Compound & Symmetry & System & Functional & Cell volume per atom [A^3/atom] & lab value \\
\hline
BiSbNb2Cl16 & C2 & +3% uniaxial strain along [010] & PBE+D3(BJ) & 29.0 & - \\
Ta$_{2}$HfC$_{2}$Si & P$\bar{3}$m1 & - & MACE-MPA-0 (machine-learned potential) & 13.6 & - \\
MoWTaP$_{3}$ & P3m1 & - & SevenNet-l3i5 (machine-learned potential) & 15.1 & - \\
rock-salt lithium chloride & - & under 3 GPa pressure & CHGNet 0.3.0 (machine-learned potential) & 15.9 & LiCl (Fm-3m) at ambient pressure: volume 17.00 Å³/atom (diffraction) \\